First-principles data

We ran DFT-r2SCAN on Ga1 Ge2 Ni9 (I4/mmm) (I4/mmm order with 67% unlike pairs) and found that its DOS within ~0.4 eV of E_F is 0.629 states/eV per atom, its spin polarisation in the vicinity of the Fermi level is -31.10 %, its largest local spin magnetic moment μ_spin is 0.212 μ_B and its ΔE vs. P4/mmm order is 0.509 meV per atom. When naphthalene (C₁₀H₈) (at 1.5 GPa) is calculated with r2SCAN+D3(BJ), the mean atomic volume is 8.3 Å³ per atom. Measurements on C10H8 (P21/c) at ambient pressure find a volume of 9.50 Å³/atom (80 K, diffraction). When Cd3 Pb1 Te4 (Pm3̄m) is calculated with DFT-HSE06, the mean atomic volume is 29.6 Å³ per atom. When Hg1 Li1 Rb1 Te2 (I4̄m2) is calculated with DFT-r2SCAN (remark: doubtful), the average ε_∞ is 6.659 and the mean long-wavelength refractive index is 2.580. When Au4 La1 Sn4 Sr1 (P4mm) is calculated with TM, the calculated energy gap is 0.00 eV. When FeP4 (C2221) is calculated with DFT-PBEsol, the mean atomic volume is 13.7 Å³ per atom. Experimentally, it has a volume of 14.13 Å³/atom (diffraction). We ran DFT-PBEsol on YSbSe3 (Cc) (remark: doubtful: the gap is so narrow that the bands may be inverted) and found that its electron effective mass m* is 0.35 m0. When CrRh5 (P4/mmm) is calculated with r2SCAN+rVV10 (remark: doubtful: it includes the strain energy of another functional's geometry), the ΔE_f is 0.01 eV/atom. We ran DFT (LDA) on B2 TiRu (-1.5% uniaxial strain along [111]) and found that its DOS within ~0.2 eV of E_F is 0.261 states/eV per atom, its Fermi velocity averaged over the Fermi surface is 7.162 10⁵ m/s, its E(ε) − E(0) is 2.610 meV per atom and its uniaxial stress (tension positive) is -4.191 GPa. When Ag12 Au1 Cu1 (Cmmm) (+0.5% uniaxial strain along [100]) is calculated with DFT-r2SCAN, the DOS within ~0.4 eV of E_F is 0.252 states/eV per atom. We ran PET-OMAD-S (machine-learned potential) on Cd4 Hg1 S6 Zn1 (P3m1) (on the lattice of Cd4HgZnSe6) and found that its bulk elastic modulus is 33 GPa. We ran BLYP on Cs2SiF6 (Fm-3m) (+1% biaxial strain in the (111) plane) and found that its mean atomic volume is 21.0 Å³ per atom. Experimentally, unstrained Cs2SiF6 (Fm-3m) has a volume of 19.52 Å³/atom (diffraction). When AuAlSiSe4 (I-4) is calculated with DFT-HSE06, the ΔE_f is -0.56 eV/atom. When Co4 Ga3 Mo1 (P4/mmm) is calculated with OFR2, the mean atomic volume is 11.6 Å³ per atom. We ran rMS-RPBEl on Fe6 Ga1 Tl1 (P4/mmm) and found that its DOS within ~0.2 eV of E_F is 0.427 states/eV per atom, its spin polarisation in the vicinity of the Fermi level is -56.79 % and its largest local spin magnetic moment μ_spin is 2.537 μ_B. When AgGaSeSO8 (C2/m) (C2/m order with 100% unlike pairs) is calculated with DFT (LDA), the electron effective mass m* is 0.50 m0. When Fe5 Ta4 V1 (P4/mmm) is calculated with r2SCAN+rVV10 (remark: doubtful), the mean atomic volume is 13.9 Å³ per atom. When RuPd3 (Pm-3m) is calculated with DFT-r2SCAN, the DOS within ~0.2 eV of E_F is 1.470 states/eV per atom. We ran DFT-r2SCAN on Ca1 Co1 F5 (C2/m) (remark: doubtful) and found that its hole conductivity effective mass (directional harmonic mean) is 8.277 m0. When Hg1 Mn4 S4 Te1 (Cm) is calculated with MACE-MPA-0 (machine-learned potential) (remark: without LO-TO splitting), the top zone-centre optical mode is 259 1/cm. We ran DFT-HSE06 on Ag4 Au4 Pb1 (I4/mmm) and found that its mean atomic volume is 18.7 Å³ per atom. We ran DFT-r2SCAN on Ni5Si (P-62m) (on the lattice of Cu5Si) and found that its mean nearest-neighbor separation is 2.527 Å and its Ni-site bond length averaged over the 12 nearest neighbours is 2.539 Å. When Ca1 Ir2 Sn7 (I4/mmm) is calculated with DFT-r2SCAN, the calculated energy gap is 0.00 eV. When Ag2 Se5 Sr2 Ti1 (C2/m) is calculated with DFT-r2SCAN, the ΔE_f is -1.32 eV/atom.